{"compound": "PtS", "space_group": "P42/m", "system": "(121) surface", "method": "r2SCAN+rVV10", "surface energy per unit area [J m-2]": 1.33}
{"compound": "Ta2Ge", "space_group": "I4/mcm", "system": "(112) surface", "method": "r2SCAN", "workfunction [eV]": 4.15}
{"compound": "monoclinic Rh7In3", "space_group": "P21/m, #11", "system": "(1 0 -3) surface plane", "method": "r2SCAN", "workfunction [eV]": 4.56}
{"compound": "tetragonal LaVO4", "space_group": "I41/a, #88", "method": "HSE06", "computed direct gap Eg^dir [eV]": 4.80}
{"compound": "cubic LaPd3O4", "space_group": "Pm-3n, #223", "system": "(1 1 1) surface plane", "method": "r2SCAN", "surface energy per unit area [J m-2]": 1.33}
{"compound": "CuHg2GaS4", "space_group": "I-4", "method": "r2SCAN", "volumetric mass density [g/cm3]": 6.26, "energy above the convex hull of competing phases [meV atom⁻¹]": 17, "cohesive energy (E_coh) [eV per atom]": 2.89}
{"compound": "triclinic Bi3PdGe6O18", "space_group": "P1, #1", "method": "HSE06", "computed band-gap energy [eV]": 2.24}
{"compound": "Fe3Pd13", "space_group": "Amm2", "method": "r2SCAN", "volumetric mass density [g/cm3]": 11.04, "energy above the convex hull of competing phases [meV atom⁻¹]": 17, "cohesive energy (E_coh) [eV per atom]": 4.33, "DOS(EF) [per eV per atom]": 0.60}
{"compound": "orthorhombic NbCrAl", "space_group": "Amm2, #38", "method": "LDA", "heat of formation [eV per atom]": -0.17}
{"compound": "Ni2In-type BaF2", "system": "(11-24) surface plane", "method": "r2SCAN", "valence band maximum below the vacuum level [eV]": 6.04}
{"compound": "SnGe4Te4Se", "space_group": "R3m", "method": "HSE06+D3", "computed direct gap Eg^dir [eV]": 0.77, "computed fundamental gap including spin–orbit effects [eV]": 0.57, "volumetric mass density [g/cm3]": 6.32, "energy above the convex hull of competing phases [meV atom⁻¹]": 13}
{"compound": "Pd5HgSb", "space_group": "P4/mmm", "system": "(001) surface", "method": "r2SCAN", "surface energy per unit area [J m-2]": 1.21}
{"compound": "trigonal InSiS3", "space_group": "P-31m, #162", "system": "(0001) surface plane", "method": "band alignment in G0W0 (on r2SCAN's bands)", "G₀W₀ ionization energy (IE) of the lowest-energy facet [eV]": 7.23, "G0W0 electron affinity of the most stable surface [eV]": 4.81}
{"compound": "monoclinic Sc2Ta3Ge4", "space_group": "P21/c, #14", "method": "r2SCAN", "shear modulus G [GPa]": 93, "tensile modulus [GPa]": 232}
{"compound": "triclinic Sr8Ta15PO48", "space_group": "P1, #1", "method": "HSEsol", "computed band-gap energy [eV]": 4.59}
{"compound": "orthorhombic Ni5RhIn3Ge3", "space_group": "Pmm2, #25", "system": "(1 0 0) surface plane", "method": "BEEF-vdW, on RPBE's structures", "H adsorption energy (BEEF-vdW) [eV]": -0.46, "S adsorption energy (BEEF-vdW) [eV]": -1.33, "ΔE_H* − ΔE_S* from BEEF-vdW [eV]": 0.87}
{"compound": "tetragonal SmTiPt6", "space_group": "P4/mmm, #123", "system": "(0 0 1) surface plane", "method": "r2SCAN", "surface energy per unit area [J m-2]": 1.80}
{"compound": "Y2Pd3Ga4", "space_group": "Pbcn", "method": "r2SCAN", "volumetric mass density [g/cm3]": 8.00, "energy above the convex hull of competing phases [meV atom⁻¹]": 47, "cohesive energy (E_coh) [eV per atom]": 4.35, "DOS(EF) [per eV per atom]": 0.46}
{"compound": "α-Pb3V2O8", "method": "HSE06", "computed band-gap energy [eV]": 4.08}
{"compound": "rhombohedral Sm3ScO6", "space_group": "R-3, #148", "method": "r2SCAN", "heat of formation [eV per atom]": -3.77}
{"compound": "cubic Tm2MgS4", "space_group": "Fd-3m, #227", "method": "r2SCAN", "remark": "4f moments left out", "net spin moment [μ_B/atom]": 0.00}
{"compound": "tetragonal Ca2Ag2Hg", "space_group": "P4/mbm, #127", "method": "r2SCAN+rVV10", "heat of formation [eV per atom]": -0.33}
{"compound": "orthorhombic Mg2GeSe4", "space_group": "Pnma, #62", "system": "(1 0 0) surface plane", "method": "r2SCAN+rVV10", "surface energy per unit area [J m-2]": 0.46}
{"compound": "Zr4SiC2", "space_group": "P63/mmc", "method": "r2SCAN", "net spin moment [μ_B/atom]": 0.00}
{"compound": "orthorhombic SnGe3O8", "space_group": "Immm, #71", "system": "(0 1 1) surface plane", "method": "the study of adsorption in HSE06+D4 (starting from r2SCAN's structures)", "adsorption energy E_ads of H2O calculated using HSE06 with the D4 dispersion correction [eV]": -1.64}
{"compound": "monoclinic In7GaSi8O28", "space_group": "C2, #5", "system": "(1 1 1) surface plane", "method": "r2SCAN", "surface energy per unit area [J m-2]": 1.01}
{"compound": "rhombohedral Mn3WO6", "space_group": "R-3, #148", "method": "r2SCAN+U", "cell volume per atom [Å^3/atom]": 11.9, "measured": "volume 11.96 Å³/atom (diffraction)"}
{"compound": "orthorhombic CsGdHgTe3", "space_group": "Cmcm, #63", "system": "(0 1 0) surface plane", "method": "r2SCAN+rVV10", "E_vac − E_CBM (semilocal DFT) [eV]": 1.63, "IE (semilocal DFT) [eV]": 2.97}
{"compound": "AgGaTe2", "space_group": "I-42d", "method": "HSE06 with spin-orbit coupling where it matters, at 300 K", "hole density-of-states effective mass (HSE06) [m_0]": 0.36}
{"compound": "monoclinic BaGa2O4", "space_group": "P21, #4", "method": "HSE06", "computed direct gap Eg^dir [eV]": 4.95}
{"compound": "orthorhombic Sr2ZnP2", "space_group": "Ibam, #72", "method": "r2SCAN", "bulk modulus K [GPa]": 54}
{"compound": "triclinic Sc2Te5O13", "space_group": "P-1, #2", "method": "r2SCAN+rVV10", "heat of formation [eV per atom]": -1.85}